NiSi, thin film exposing the (100) face, ≈10-Å-thick layer by DFT (PBE) -> DOS within ~0.2 eV of E_F 0.412 states/eV per atom
(010)-oriented orthorhombic CoGe2Ni surface in Pmn2_1, 16.0 Å thin film by DFT-LDA -> DOS within ~0.2 eV of E_F 0.699 states/eV per atom
TiTaGeSi3 in C2, (100) surface, 4.2 Å film by AM05 -> DOS within ~0.2 eV of E_F 0.443 states/eV per atom
hexagonal CuNi in P-6m2 by DFT (PBE) (remark: doubtful) -> DOS within ~0.2 eV of E_F 0.816 states/eV per atom, maximum spin magnetic moment on a single atom 0.000 μ_B
AgAl3 in P2/c by DFT (PBE) -> DOS within ~0.2 eV of E_F 0.361 states/eV per atom
Al2Pt, thin film exposing the (110) face, ≈8-Å-thick layer by WC -> DOS within ~0.2 eV of E_F 0.436 states/eV per atom
(10-10)-oriented rhombohedral AlCu surface in R-3m, 4.8 Å thin film by DFT (PBEsol) -> DOS within ~0.2 eV of E_F 0.379 states/eV per atom
Fe3Si in Fm-3m by WC -> DOS within ~0.2 eV of E_F 0.722 states/eV per atom, Fermi-surface average of v_F 2.723 10⁵ m/s, spin polarization around the Fermi energy -11.97 %, maximum spin magnetic moment on a single atom 2.460 μ_B; vs lab value: ordered moment = 1.35 μB (DO3 ordered, for Fe, polarized neutron diffraction)
rhombohedral AuP2Tl in R3m by DFT (PBEsol) -> DOS within ~0.2 eV of E_F 0.605 states/eV per atom, Fermi-surface average of v_F 5.959 10⁵ m/s
monoclinic AlCu5 in P2/m by DFT (PBE) -> DOS within ~0.2 eV of E_F 0.323 states/eV per atom
L12 Fe3Ga in Pm-3m, (111) surface, 4.2 Å film by DFT (PBE) -> DOS within ~0.2 eV of E_F 1.137 states/eV per atom, maximum spin magnetic moment on a single atom 2.582 μ_B
monoclinic GeNiPdSi in P2_1 by r2SCAN+rVV10 -> DOS within ~0.2 eV of E_F 0.295 states/eV per atom
tetragonal AuPt in P4/mmm by DFT (PBEsol) -> DOS within ~0.2 eV of E_F 1.041 states/eV per atom
hexagonal Co3Nb in P6_3/mmc by DFT (PBE) -> DOS within ~0.2 eV of E_F 1.007 states/eV per atom
(100)-oriented tetragonal GaMnNi2 surface in I4/mmm, 7.6 Å thin film by DFT (PBE) -> DOS within ~0.2 eV of E_F 0.703 states/eV per atom, spin polarization around the Fermi energy -15.26 %, maximum spin magnetic moment on a single atom 3.776 μ_B
Ti, thin film exposing the (0001) face, approx. thickness 9 Å, Nb instead of the outermost Ti by r2SCAN meta-GGA -> DOS within ~0.2 eV of E_F 1.857 states/eV per atom